ZnCdSn2P2As2 (C2), +3% uniaxial strain along [001]
functional: r²SCAN0
calculated electronic band gap: 1.6 eV

CdSe (R3m)
functional: HSE06
atomic volume: 29 Å³ per atom
lab value: CdSe (P63mc): volume 28.05 Å³/atom (diffraction)